Simulation summary

formula	symmetry	system	theory	remark	result	lab value
Sc2Ni2Si	Immm	-	PET-OMat-S (machine-learned potential)	-	enthalpy of formation -0.71 eV atom⁻¹	-
VB4	Immm	-	GGA-PBEsol	-	V/N 7.7 Å3/atom	-
La2ZnIn3	Cm	-	BEEF-vdW	-	computed E_gap 0.00 eV	-
RbVI3	P63/mmc	-	MACE-MPA-0 (machine-learned potential)	not the ground state; without LO-TO splitting	maximum zone-center phonon frequency (no LO-TO splitting) 216 cm-1	-
Cd3Sn3S2Se4	P-3m1	-	vdW-DF-cx	-	computed E_gap 0.00 eV	-
Y2CuGa	Fm-3m	-	MS0	-	V/N 22.0 Å3/atom	-
Zn3S2Se	R3m	+3% biaxial strain parallel to (0001)	Stillinger-Weber (force field)	-	V/N 21.6 Å3/atom	-
AgCuF6	P312	+3.6% shear strain between [11-20] and [1-100]	PET-OMat-S (machine-learned potential)	-	softest optical mode frequency at q = 0 (negative if unstable) 126.4 cm-1	-
MgTe	P-3m1	-	HSE06+D3(BJ)	-	computed E_gap 2.70 eV	MgTe (phase not stated): band gap 3.49 eV
TlAg2InCl6	R-3	-	GGA-PBEsol	-	average high-frequency dielectric constant 3.692; long-wavelength index of refraction (isotropic average) 1.921	-
ZrCdGa2	P4/mmm	-	r2SCAN meta-GGA	-	ρ_calc 7.817 g/cm³; ⟨dNN⟩ 2.929 Å; a 4.254 Å; lattice constant c 4.028 Å; Cd-site bond length averaged over the 12 nearest neighbours 2.955 Å	-
ZrO2	P42/nmc	-	PET-OMAD-S (machine-learned potential)	-	V/N 11.1 Å3/atom	volume 11.13 Å³/atom (diffraction)
MgAl2Te4	I-4	-	PET-OMat-S (machine-learned potential)	without LO-TO splitting	maximum zone-center phonon frequency (no LO-TO splitting) 319 cm-1	-
LaNb2Ru3	P4/mmm	-	r2SCAN meta-GGA	-	V/N 18.0 Å3/atom	-
Ca2Ir2GaSi	P4mm	-	TM	doubtful: it includes the strain energy of another functional's geometry	enthalpy of formation -0.69 eV atom⁻¹	-
Zr3Au2Cd	P4/mmm	-	GGA-PBEsol	-	intrinsic resistivity at 300 K 23.6 micro-ohm cm	-
HfZr2TiN4	P-6m2	-	HSEsol	-	DOS within ~0.2 eV of EF 0.245 states/eV per atom	-
Cs2AgCl	R3m	-	MACE-MPA-0 (machine-learned potential)	-	enthalpy of formation -0.96 eV atom⁻¹	-
Ti3NbRu4	Pmmm	-	HSE06 hybrid DFT	-	enthalpy of formation -0.85 eV atom⁻¹	-
wurtzite AlSb	P63mc	+0.75% biaxial strain in the (0001) plane	GGA-PBEsol	-	V/N 29.5 Å3/atom	unstrained AlSb (F-43m): volume 28.86 Å³/atom (diffraction)
CdGeN2	I-42d	-	SevenNet-l3i5 (machine-learned potential)	-	V/N 13.5 Å3/atom	-
K2VI3F	Immm	-	HSE06 hybrid DFT	-	a 4.220 Å; length of lattice vector b 5.807 Å; lattice constant c 18.59 Å; ρ_calc 3.855 g/cm³; ⟨dNN⟩ 2.854 Å	-
Mg3STe2	Imm2	-	PET-OMAD-S (machine-learned potential)	-	modulus of rigidity (Hill average) 13.51 GPa; Hill Young's modulus EH 36.39 GPa; ν_VRH 0.347; polycrystalline longitudinal sound velocity 4.111 km s⁻¹; isotropic aggregate VS 1.991 km s⁻¹; Debye temperature ΘD from the average sound velocity 216.2 K	-
In4NSbPAs	Cm	+1.5% strain applied along the [010] axis	PET-OMat-S+D3(BJ) (machine-learned potential)	-	V/N 25.4 Å3/atom	-
ScAt3	Cmcm	-	HSE06+D3(BJ)	-	enthalpy of formation -1.41 eV atom⁻¹	-
Y2CoCuC	P4/mmm	keeping the Y2CoPdC lattice	PBEsol+DMFT	-	computed E_gap 0.00 eV	-
BeCd4Se5	I-4	-	GGA-PBEsol	-	softest optical mode frequency at q = 0 (negative if unstable) 51.17 cm-1	-
Ti4IrPd	P4/mmm	-	GGA-PBEsol	-	K0 173 GPa	-
K2FeGeTe4	I-42m	+1% strain applied along the [001] axis	r2SCAN meta-GGA	-	V/N 33.1 Å3/atom	-
InSnSb	P3m1	+1.5% strain applied along the [0001] axis	HSE06 hybrid DFT	-	computed E_gap 0.00 eV	-
SrTiSi2O7	Cmcm	+1.5% strain along [001], no Poisson relaxation	evGW0@r2SCAN	-	computed lowest direct bandgap 7.657 eV	-
Mn2N	P63/mmc	+3.6% biaxial strain parallel to (0001)	r2SCAN meta-GGA	without LO-TO splitting	maximum zone-center phonon frequency (no LO-TO splitting) 541 cm-1	-